DFT results

We ran r²SCAN on P₃Sr (#12) and found that its Sr-projected mean phonon frequency is 106 1/cm and its P-projected mean phonon frequency is 276 1/cm.

We ran r2SCAN with spin–orbit coupling on mobile holes (h⁺) in IrSbSe₄ (#12) (remark: The undoped crystal's own electrons and holes change the coefficient by 10 μV/K or more up to 10¹⁸ per cm³ at 600 K and up to 10¹⁹ at 900 K, and the second set's often at heavier doping and lower temperature too. Those values hang on the gap, and on giving electrons and holes the same relaxation time. r2SCAN usually makes a gap too narrow. HSE06 gives these bands a gap of 0.95 eV) and found that its maximum PF/τ at 300 K is 15 ×10¹⁰ W/(m K² s), its maximum PF/τ at 600 K is 36 ×10¹⁰ W/(m K² s) and its maximum PF/τ at 900 K is 54 ×10¹⁰ W/(m K² s).

We ran HSE06 with spin–orbit coupling on B₂BaIr₂ (#139) and found that its intrinsic σ/τ at 300 K is 210 ×10¹⁸ per Ω m s, its intrinsic σ/τ at 600 K is 210 ×10¹⁸ per Ω m s and its intrinsic σ/τ at 900 K is 210 ×10¹⁸ per Ω m s.

When As₂Mn₃ (#12) is calculated with r²SCAN, the shortest Mn–As bond length is 2.50 Å.

We ran r2SCAN+rVV10 on AlCdSbTe (#160) (temp. 300 K) and found that its lattice thermal conductivity along the a axis within a single 100 nm grain is 5.2 W/m·K, its b-axis lattice thermal conductivity of a single 100 nm grain is 5.2 W/m·K and its intragrain lattice thermal conductivity along c for a grain size of 100 nm is 3.0 W/m·K.

When holes in Ag2ZnSnTe4 (I-4) is calculated with r2SCAN with spin–orbit coupling (remark: The undoped crystal's own electrons and holes change the coefficient by 10 μV/K or more up to 10¹⁹ per cm³ at 600 K and up to 10¹⁹ at 900 K, and the second set's often at heavier doping and lower temperature too. Those values, of which some even have their sign reversed, hang on the gap, and on giving electrons and holes the same relaxation time. r2SCAN usually makes a gap too narrow. HSE06 gives these bands a gap of 0.69 eV), the maximum PF/τ at 300 K is 5.0 ×10¹⁰ W/(m K² s), the maximum PF/τ at 600 K is 16 ×10¹⁰ W/(m K² s) and the maximum PF/τ at 900 K is 31 ×10¹⁰ W/(m K² s).

When Hg2Ge2As3P (C2) is calculated with HSE06 with spin–orbit coupling, the intrinsic carrier density at 300 K is 3.7e+17 cm⁻³, the intrinsic carrier density at 600 K is 1.6e+18 cm⁻³ and the intrinsic carrier density at 900 K is 4e+18 cm⁻³.

We ran r²SCAN on Ba₃F₁₀Zr (#63) (temp. 300 K) and found that its a-axis lattice thermal conductivity is 0.92 W/m·K, its lattice thermal conductivity κl in the b direction is 0.74 W/m·K and its lattice thermal conductivity along the c axis is 1.2 W/m·K.

When α-beryllium dichloride (temp. 600 K) is calculated with r2SCAN+rVV10, the frequency ω at which the normalized cumulative κL of 100 nm grains reaches 50% is 127 1/cm and the frequency ω at which the normalized cumulative κL of 100 nm grains reaches 90% is 296 1/cm.

When BrCo₂Na₅S₄ (#107) (temp. 300 K) is calculated with r²SCAN, the frequency ω at which the normalized cumulative κL of 100 nm grains reaches 50% is 55 1/cm and the frequency ω at which the normalized cumulative κL of 100 nm grains reaches 90% is 154 1/cm.

We ran r2SCAN+U+rVV10 on Rb4MnBr6 (R-3c) (at 300 K) and found that its frequency ω at which the normalized cumulative κL of 100 nm grains reaches 50% is 28 1/cm and its frequency ω at which the normalized cumulative κL of 100 nm grains reaches 90% is 79 1/cm.

We ran r²SCAN on AgO₈Ta₃ (#72) and found that its one-dimensional r.m.s. amplitude of vibration of silver atoms at 0 K is 0.048 Å, its one-dimensional r.m.s. amplitude of vibration of tantalum atoms at 0 K is 0.027 Å and its one-dimensional r.m.s. amplitude of vibration of oxygen atoms at 0 K is 0.055 Å.

When GaIn₃Sb₄ (#121) is calculated with r2SCAN+rVV10 (remark: without LO-TO splitting), the highest-frequency Γ mode without LO–TO splitting is 207 1/cm.

When CuScSe₂ (#12) is calculated with r²SCAN, the one-dimensional r.m.s. amplitude of vibration of copper atoms at 0 K is 0.051 Å, the one-dimensional r.m.s. amplitude of vibration of scandium atoms at 0 K is 0.049 Å and the one-dimensional r.m.s. amplitude of vibration of selenium atoms at 0 K is 0.041 Å.

We ran r2SCAN and r2SCAN+rVV10 on AlInSe₄Zn (#82) (remark: signs depend on the cell's orientation) and found that its linear electrooptic coefficient r41 (electronic only) is 2.58 pm/V, its linear electrooptic coefficient r63 (electronic only) is 2.57 pm/V, its linear electrooptic coefficient r13 (electronic only) is -0.26 pm/V and its linear electrooptic coefficient r51 (electronic only) is -0.26 pm/V.

We ran r2SCAN+rVV10 on 4H-stannic sulfide (temp. 300 K) and found that its a-axis lattice thermal conductivity is 16 W/m·K, its lattice thermal conductivity κl in the b direction is 16 W/m·K and its lattice thermal conductivity along the c axis is 1.9 W/m·K. Experiment gives SnS2 (P-3m1) a thermal conductivity of 3.45 W/(m K) (nanostructure, 16 nm, in the basal plane, 295 K, microfabricated thermoelectric measurement platform).